* 3R-WS₂ (R3m), free-standing 2D crystal, 2 layers: DFT (LDA) calculated electronic band gap 1.4 eV; vs experimental value: WS2 (R3m): optical gap = 2.0 eV (nanostructure, 1 layer, 295 K, photoluminescence)
* MgTiIrGa(110) surface (F4̄3m), 6.6 Å film: DFT-HSE06 calculated electronic band gap 0.0 eV
* Rb₂AgCl₇(010) surface (C2/m), 13.7 Å film: DFT (LDA) calculated electronic band gap 0.5 eV
* Hf₄Zr₄Mo₃WIr₄ (P4̄3m): DFT-HSE06 calculated electronic band gap 0.0 eV
* ScZr₂Co (Pnma): DFT-PBEsol calculated electronic band gap 0.0 eV
* NiAu₂Sn₄(001) surface (C2/m), 11.5 Å film: DFT-HSE06 calculated electronic band gap 0.0 eV
* PdPtCu₂O₄ (P2/m): DFT-r2SCAN calculated electronic band gap 0.0 eV
* YPt₂Sn(101̄0) surface (P6₃/mmc), 7.8 Å film: SOGGA calculated electronic band gap 0.0 eV
* Ti₆CuTe₂(101̄0) surface (P6̄2m), 12.2 Å film: HISS calculated electronic band gap 0.0 eV
* InAl3AsSb3 (Cm): DFT-HSE06 calculated electronic band gap 1.0 eV
* Cs3KTe2Cl8I4 (P-4m2): DFT-HSE06 calculated electronic band gap 2.3 eV
* V₂WMo₂(0001) surface (R3̄m), 4.4 Å film: DFT-HSE06 calculated electronic band gap 0.0 eV
* BeZn₂Te₃(100) surface (Imm2), 6.3 Å film: DFT-HSE06 calculated electronic band gap 2.3 eV
* BaRh₂B₂(101) surface (I4/mmm), 11.0 Å film: HISS+SOC calculated electronic band gap 0.0 eV
* IrCo₃Te₈ (C2/m), free-standing 2D crystal, 2 layers: rVV10 calculated electronic band gap 0.0 eV
* Rb₂SrSnTe₄(100) surface (I4̄2m), 13.0 Å film: TPSS calculated electronic band gap 1.5 eV
* Gd₂Te₃ (Pnma): HISS calculated electronic band gap 0.2 eV
* LaSc₅Zn₄(110) surface (P4/mmm), 9.4 Å film: DFT-HSE06 calculated electronic band gap 0.0 eV
* MgHf₅N₆(010) surface (C2/m), 14.2 Å film: vdW-DF2 calculated electronic band gap 0.0 eV
* TiCl₂ (R3m), free-standing 2D crystal, 2 layers: r2SCAN+rVV10 calculated electronic band gap 1.0 eV
* Co2AlSi (P4/mmm), (110) surface, 3.8 Å film: DFT (LDA) calculated electronic band gap 0.0 eV
* ScPdSi, (11-20) film, about 11 Å thick (on the ordered crystal's own axes), with Ni for the outermost Pd: HSEsol calculated electronic band gap 0.0 eV
* BaY₂O₄ (Fd3̄m): mBJ calculated electronic band gap 5.2 eV
* NaSbSeS (P2/m): CAM-B3LYP calculated electronic band gap 3.8 eV
* BaSrPtSi, thin film exposing the (112̄0) face, about 11 Å thick (on the ordered crystal's own axes), with La for the outermost Ba: DFT-HSE06 calculated electronic band gap 0.0 eV
* Nb₄AgSnC₂(112̄0) surface (P6̄m2), 4.8 Å film: DFT (LDA) calculated electronic band gap 0.0 eV
* In2GaP2Sb (Cm), (010) surface, 8.4 Å film: DFT (LDA) calculated electronic band gap 1.0 eV
* Sc5GeTe5 (C2/m), (100) surface, 6.0 Å film: HISS calculated electronic band gap 0.0 eV
* In₂PBi(110) surface (I4̄2d), 6.7 Å film: HISS+SOC calculated electronic band gap 0.6 eV
* PtNi₃Al₄(100) surface (I4/mmm), 6.2 Å film: DFT-HSE06 calculated electronic band gap 0.0 eV
* YHOSe(010) surface (P2₁/m), 11.8 Å film: HISS calculated electronic band gap 3.8 eV
* Ca₂Pd₂Bi (P4/mbm): rev-vdW-DF2 calculated electronic band gap 0.0 eV